Computed values

Al6P5As [C222] by rVV10 -> calculated widest gap near the Fermi level 1.527 eV, calculated gap between filled and empty levels 1.527 eV
Mn2AuS4 [Fd-3m, No. 227], silver substitutional on gold, substitution level 1/4 by r2SCAN -> density of states within about 0.4 eV of the Fermi level 0.517 states/eV per atom, spin polarisation near the Fermi level 25.77 %, net spin moment of the cell 26.42 μB, largest spin moment on one atom 3.349 μB
K4ZnAsP [R3m, No. 160], rubidium substitutional on potassium (next to 3 As, 6 K and 1 P), substitution level 1/16 by PET-OMat-S (machine-learned potential) -> substitution energy 0.10 eV
LaZnRhGe2 [I-4m2, No. 119], neutral interstitial carbon atom, 25-atom supercell, referenced to the pure elements by SevenNet-l3i5 (machine-learned potential) -> defect formation energy 2.27 eV
ilmenite-type CuVO3 [R-3, No. 148], tantalum substitutional on copper, substitution level 1/8 by r²SCAN+D3(BJ)-ATM -> net spin moment of the cell 4 μB, largest spin moment on one atom 0.820 μB
TaPd5Al4 [P4/mmm, No. 123], (101) face, film thickness 8.7 Å by HSE06 (remark: doubtful: it includes the strain energy of another functional's geometry) -> surface energy 1.90 J/m²
WNi2Cu [P4/mmm, No. 123] by LDA (remark: without LO-TO splitting) -> top optical phonon 284 cm⁻¹
Rh4Pd, (001)-oriented slab, film thickness ~14 Å, {110}-oriented with respect to the parent cubic axes by r2SCAN -> work function 4.79 eV
Na3Li2RuO4 [C2] by HSE06 -> density 3.139 g/cm³, mean distance to the nearest neighbour 2.017 Å, lattice constant a 5.317 Å, lattice constant b 9.748 Å, lattice constant c 5.329 Å, β of the conventional cell 108.3 °
Tl2TiO3 [Pnma, No. 62], (100) face, film thickness 18.9 Å by r2SCAN -> mean distance to the nearest neighbour 2.046 Å, distance between the film's outermost nuclei 18.18 Å, shortest distance between two atoms 1.792 Å
Ti3NbPt12 [P4/mmm, No. 123], neutral antisite titanium on the platinum sublattice (site 2 of 5), 32-atom supercell, referenced to the pure elements by r2SCAN -> defect formation energy -0.93 eV
SrMgGa4 [P-6m2, No. 187], (11-20) face, film thickness 11.0 Å by r2SCAN -> work function 3.61 eV
ZnSe [R3m, No. 160] by r2SCAN -> volume 22.7 Å³ per atom [measured: ZnSe (F-43m): volume = 22.76 Å³/atom (diffraction)]
VIr2Te3Se3 [Cm, No. 8] by r2SCAN -> mean distance from Te to its 3 nearest neighbours 2.646 Å, mean distance from Se to its 3 nearest neighbours 2.549 Å
Pb3ZrTiSnO9 [Cm, No. 8] by MACE-MPA-0 (machine-learned potential) -> highest zone-centre vibration of the computed cell 757.9 cm⁻¹, energy of mixing from Pb3Ti2SnO9 and Pb3Zr2SnO9 in the Cm structure -0.634 meV/atom
Pt3Au2Cu4 [C2/m, No. 12], (100) face, film thickness 8.0 Å by PBEsol -> work function 4.98 eV
MnFe [P-3m1, No. 164], (10-10) face, film thickness 4.2 Å by PBEsol (remark: doubtful) -> work function 4.77 eV
SrYCr2O8 [I-4m2, No. 119], neutral vacant oxygen site (site 2 of 2), 36-atom supercell, referenced to the pure elements by HSE06 (remark: doubtful: it includes the strain energy of another functional's geometry) -> defect formation energy 2.66 eV
Co5Ni2 [C2/m, No. 12], (001) face, film thickness 16.2 Å by r2SCAN -> density of states within about 0.2 eV of the Fermi level 0.832 states/eV per atom, spin polarisation near the Fermi level -68.02 %, largest spin moment on one atom 2.177 μB
tetragonal PbTiO3 [P4mm], Cu substituting for Ti, 1 in 8 by r²SCAN+rVV10 (remark: doubtful: the moment doesn't fit the electron count, so bands are partly filled on this k-mesh) -> net spin moment of the cell 2.852 μB, largest spin moment on one atom 1.013 μB
YLu5Ru4Ni2 [I4/mmm, No. 139] by r2SCAN -> energy of formation -0.48 eV per atom
WPt4Cu3 [I4/mmm, No. 139], (100) face, film thickness 5.8 Å by HSE06 (remark: doubtful: it includes the strain energy of another functional's geometry) -> surface energy 2.20 J/m²
Ti5Si3 [P63/mcm], C substituting for Si, 5.56% C by PBEsol -> density of states within about 0.4 eV of the Fermi level 0.695 states/eV per atom
monoclinic FeAsO4 by PBEsol (remark: not the ground state) -> net moment 0.83 μB per atom
MgScRhPd [F-43m, No. 216] by optB86b-vdW (remark: doubtful: it includes the strain energy of another functional's geometry) -> energy of formation -0.82 eV per atom
MnHfAs2 [P-3m1] by optPBE-vdW -> density of states within about 0.4 eV of the Fermi level 0.446 states/eV per atom, spin polarisation near the Fermi level -15.88 %, largest spin moment on one atom 3.600 μB
TiMo8 [I4/mmm, No. 139], (110) face, film thickness 13.3 Å by r2SCAN -> surface energy 2.99 J/m²
Nb2CoSi2 [C2/m, No. 12], (100) face, film thickness 8.4 Å by PET-OMat-S (machine-learned potential) -> surface energy 2.42 J/m²
Zr2Ag3PdSn2 [Pn-3m, No. 224] by HSE06 (remark: doubtful: the cell and its end members may not have kept one structure) -> energy of mixing from ZrPd2Sn and ZrAg2Sn in the Fm-3m structure -9.429 meV/atom
Y2ZnIn, (110)-oriented slab, approximately 8 Å thick, with Cd on the outermost In sites by LDA -> work function 3.88 eV
Zn2Al3 [P-3m1, No. 164], (10-10) face, film thickness 9.7 Å by HSE06 (remark: doubtful: it includes the strain energy of another functional's geometry) -> surface energy 0.93 J/m²
Ti4N3 [R-3m] by MEAM (force field) (remark: doubtful: the cell is unstable against strain in DFT) -> bulk modulus 215 GPa